DFT-PBEsol predicts that TaNbRe in I4mm has a density of 15.48 g/cm³, an energy above competing phases of 7 meV/atom and a states at Fermi level of 0.38 per eV per atom.

HSEsol predicts that α-dirhodium trioxide has a calculated least direct gap of 2.73 eV, a density of 8.30 g/cm³ and an energy above competing phases of -147 meV/atom. Experiment gives it a density of 8.2 g/cm³ (rhombohedral). Experiment gives Rh2O3 (III, Pbca) a band gap of 1.2 eV.

r2SCAN+rVV10 gives SrAs in P-62m a net moment of 0.00 μB/atom.

DFT-r2SCAN gives MnOs3 in P6_3/mmc a shear modulus of 184 GPa and a Young's modulus of 452 GPa.

r2SCAN+DMFT at 600 K with no U on the anions gives MgV2O5 in Cmcm (double counting: following, bands: r2scan, kelvin: 600, wavelength: 633) a gap of the paramagnet in DMFT's optics of 1.4 eV, a reflectance at 633 nm by DMFT of 14 %, an absorption coefficient at 633 nm by DMFT of 5.8 per μm, a photon energy at which an insulator's absorption reaches 5 per μm by DMFT of 1.9 eV and a solar absorptance of a 200 nm film by DMFT of 34 %.

DFT-r2SCAN gives La2Pd3Si5 (101) in Ibam a surface energy of 1.17 J/m2.

PBEsol, with the gap widened to HSE06's gives ordered Mg0.75Cd0.25Te in P-43m an electronic permittivity with the gap widened to HSE06's of 5.4 and a static permittivity with the gap widened to HSE06's of 7.9.

anisotropic Eliashberg theory in r2SCAN gives ThPt in Cmcm a superconducting temperature by anisotropic Eliashberg theory in r2SCAN of 0.0 K. Measurements on ThPt (Cmcm) find a superconducting temperature of 0.44 K (B_f).

DFT-r2SCAN predicts that palladium diselenide in Pnnm has a calculated least direct gap of 0.75 eV.

DFT-PBEsol predicts that NbRu3RhGa3 in R-3m has a bulk modulus of 237 GPa.

DFT-HSE06 gives BaGeAs2O6 in R-3 a calculated least direct gap of 4.08 eV and a density of 5.25 g/cm³.

Boltzmann equation in r2SCAN predicts that CaMg2Sb2 in P-3m1 (temperature: 300, grain: 50) has a mean lattice thermal conductivity at 300 K by the Boltzmann equation in r2SCAN of 5.40 W/(m K), a lattice thermal conductivity in its worst direction at 300 K by the Boltzmann equation in r2SCAN of 4.93 W/(m K), a ratio of the best direction's lattice thermal conductivity to the worst's at 300 K by the Boltzmann equation in r2SCAN of 1.14, a mean width of the phonons, as a share of their frequency, at 300 K by the Boltzmann equation in r2SCAN of 1.35 %, a share of the lattice thermal conductivity that is tunnelling between modes at 300 K by the Boltzmann equation in r2SCAN of 1.18 % and a mean lattice thermal conductivity in r2SCAN at 300 K in grains of 50 nm of 2.7 W/(m K). In experiments on CaMg2Sb2 (P-3m1), the thermal conductivity is 4.55 W/(m K) (polycrystal, 295 K, laser flash).

DFT-r2SCAN gives RbV3Mo2O14 in Cm a net moment of 0.00 μB/atom.

r2SCAN+rVV10 gives Ag2Pb2Te2S in R-3m a bulk modulus of 54 GPa.

PBEsol+U gives Ba3BiFeTi3O12 in R3m (remark: without LO-TO splitting) a top optical phonon of 762 cm-1.

DFT-r2SCAN predicts that SbB3O6 in C2 has a volume of 11.1 Å³/atom.